Calculated properties

| formula | space group | case | experiment | method | remark | result |
|---|---|---|---|---|---|---|
| V4AuAlGe2 | P-6m2 | - | - | HSE06 hybrid DFT | - | computed energy gap 0.00 eV |
| 1T-VSe2 | - | at 0.5 GPa | - | PBEsol+DMFT | - | computed energy gap 0.00 eV |
| YAuZn | Pnma | - | - | r2SCAN+SOC | doubtful: it includes the strain energy of another functional's geometry | formation energy from the elements -0.79 eV per atom |
| trigonal Al2GaAs3 | P3m1 | +2.4% biaxial strain in the (0001) plane | - | PET-OMat-S+D3(BJ) (machine-learned potential) | - | total energy per atom referenced to zero strain 12.68 meV/atom; average of the two in-plane principal stresses (tension taken as positive) 3.553 GPa |
| CrAu2Ni | I-4m2 | on the lattice of CrPt2Ni | - | TASK | - | computed energy gap 0.00 eV |
| PbPtO4 | P2/m | on the lattice of SnPtO4 | - | SevenNet-l3i5 (machine-learned potential) | - | Voigt–Reuss–Hill shear modulus 51.56 GPa; modulus of elasticity (Hill average) 141.5 GPa; VRH Poisson's ratio 0.372; polycrystalline longitudinal sound velocity 4.863 km s⁻¹; polycrystalline shear wave velocity 2.192 km s⁻¹; Debye temperature from elastic constants 321.2 K |
| TaNbVN3 | P3m1 | +1.5% biaxial strain in the (0001) plane, other dimensions held | - | rev-vdW-DF2 | - | computed energy gap 0.00 eV |
| NbVBr6 | P-31m | on the lattice of NbVI6 | - | HSE06+D3(BJ) | - | total magnetic moment per atom 0.25 μB per atom |
| orthorhombic MoTa2Ti | Immm | - | - | PET-OMat-S (machine-learned potential) | - | bulk modulus B0 171 GPa |
| monoclinic AlKS2 | C2 | - | - | HSE06 hybrid DFT | - | formation energy from the elements -1.40 eV per atom |
| triclinic SrSbS4 | P-1 | +1.5% biaxial strain in the (001) plane | - | r2SCAN meta-GGA | - | mean atomic volume 26.5 Å³ per atom |
| tetragonal InCuAg2S4 | I-42m | +0.8% biaxial strain in the (001) plane | - | GGA-PBEsol | - | mean atomic volume 21.4 Å³ per atom |
| CsKGe2As2 | P3m1 | - | - | HSEsol | - | electron band mass 0.14 m0 |
| trigonal CuCo7Ta3Nb | P3m1 | +3% shear strain between [1-100] and [0001] | - | r2SCAN meta-GGA | - | mean density of states in a window of roughly ±0.4 eV centred on EF 1.073 states/eV per atom; spin polarisation of the electronic states near the Fermi level -1.99 %; largest on-site spin moment 1.474 μ_B |
| monoclinic Ag2SbAlTe4 | C2 | - | - | PET-OMat-S (machine-learned potential) | - | lowest zone-center optical phonon frequency (negative if imaginary) 27.83 cm-1 |
| monoclinic Mn2CoFe3 | C2/m | +0.8% biaxial strain in the (001) plane | - | GGA-PBEsol | doubtful | a-axis lattice constant 7.858 angstrom; lattice parameter b 3.462 angstrom; unit-cell parameter c 4.898 angstrom; crystal density 8.902 g/cc; mean nearest-neighbour (NN) spacing 2.421 angstrom; minimum distance from Fe to its nearest neighbors 2.428 angstrom |
| monoclinic C6Cl4S6Ru2 | C2/m | at 2 GPa | - | HSE06 hybrid DFT | - | computed energy gap 2.76 eV |
| tetragonal AgY5Se8 | I-4 | - | - | PET-MAD-S 1.6 (machine-learned potential) | - | lowest zone-center optical phonon frequency (negative if imaginary) 26.31 cm-1 |
| tetragonal PtTe | P4_2/m | - | PtTe (R-3m): band gap 0 eV (a metal, no gap) | sX-LDA | - | computed energy gap 0.00 eV |
| rhombohedral V2Ti2C3 | R-3m | - | - | GGA-PBEsol | doubtful: the cell is unstable against strain in DFT | elastic stiffness constant C11 383.1 GPa; elastic stiffness constant C12 97.21 GPa; elastic stiffness constant C13 136.4 GPa; elastic stiffness constant C33 347.3 GPa; elastic stiffness constant C44 -19.97 GPa |
| monoclinic PtZrS4 | C2/m | - | - | HSE06+D3 | - | mean atomic volume 21.5 Å³ per atom |
| tetragonal InTe | I4/mcm | -0.8% biaxial strain in the (100) plane | unstrained InTe (tetragonal TlSe-type, I4/mcm): band gap 0.4 eV (77 K, scanning tunnelling spectroscopy) | HSE06 hybrid DFT | - | computed smallest direct gap 0.298 eV; total energy per atom referenced to zero strain 0.700 meV/atom; average of the two in-plane principal stresses (tension taken as positive) -0.416 GPa |
| YAsS | Pnma | - | - | PET-OMAD-S (machine-learned potential) | - | Voigt–Reuss–Hill shear modulus 58.07 GPa; modulus of elasticity (Hill average) 141.8 GPa; VRH Poisson's ratio 0.221; polycrystalline longitudinal sound velocity 5.479 km s⁻¹; polycrystalline shear wave velocity 3.278 km s⁻¹; Debye temperature from elastic constants 397.4 K |
| orthorhombic Ru4Zr2HfGe2Si2 | Immm | - | - | HSE06 hybrid DFT | - | mean atomic volume 15.8 Å³ per atom |